DFT results

Compound, Symmetry, experimental value, Method, Result
B11 ZrAg, "P4/nmm, #129", -, DFT-LDA, formation energy per atom -0.16 eV atom⁻¹
rhombohedral bismuth triiodide, -, "smallest direct gap = 1.96 eV (single crystal, spectroscopic ellipsometry)", HSE06+D3, computed smallest direct gap 3.04 eV
zincblende mercury selenide, "F4̄3m, #216", "zone-centre TO phonon = 130 cm⁻¹ (zinc blende, 298 K, resonance Raman scattering)", BEEF-vdW, TO phonon frequency at Γ 103 cm^-1
B2 LaAg, -, "C11 = 60.3 GPa (270 K, elastic constant measurement), C12 = 43.2 GPa (270 K, elastic constant measurement)", vdW-DF3-opt2, G_iso 15.4 GPa; aggregate Young's modulus 42.4 GPa; isotropic Poisson's ratio 0.375; elastic tensor component C11 67.7 GPa; elastic tensor component C12 51.2 GPa; elastic tensor component C13 51.2 GPa
CsGdHgSe₃, "Cmcm, #63", -, revPBE+D3, spin moment per Gd atom 6.88 μB
CePO₄ (cerium phosphate), "P2₁/c, #14", volume = 12.48 Å³/atom (diffraction), PBE0, mean atomic volume 12.6 Å³ per atom
PdCrO2, R-3m, -, r2SCAN+rVV10, bulk modulus 196 GPa
pyrite-type RhSe2, Pa-3, -, revPBE, magnetic moment per atom 0.00 μB/atom
wurtzite-derived zinc silicon nitride, -, "a = 5.246, b = 6.28, c = 5.022 Å (powder XRD, on the paper's own axes)", r2SCAN-L, lattice constant a 5.237 angstrom; length of lattice vector b 6.265 angstrom; c lattice constant 5.034 angstrom
Ba₂GdInTe₅, "Cmc2₁, #36", "a = 4.501 Å (153 K, X-ray diffraction, on the paper's own axes)", AM05, lattice constant a 4.543 angstrom; length of lattice vector b 20.277 angstrom; c lattice constant 14.009 angstrom
YAg, Pm-3m, formation enthalpy = -53.6 kJ/mol, B3LYP, formation energy per atom -0.40 eV atom⁻¹
niobium tin carbide MAX phase, "P6₃/mmc, #194", "bulk modulus = 180 GPa (211 MAX phase, hexagonal, powder, 300 K, high-pressure synchrotron XRD in DAC)", "PBEsol, Reuss's bound at 300 K, on the crystal relaxed again in that", bulk modulus 171 GPa
AlN (aluminum nitride), -, electronic permittivity = 4.6, DFT (PBE), high-frequency dielectric constant ε_∞ 4.55
CeRhAs, "Pnma, #62", -, r2SCANh, magnetic moment per atom 0.01 μB/atom
C15 HfZn2, Fd-3m, a = 7.32 Å (diffraction), DFT (PBE), lattice constant a 7.349 angstrom
spinel FeCr2S4, Fd-3m, saturation moment per atom = 0.214 μB (spinel), vdW-DF2, magnetic moment per atom 0.29 μB/atom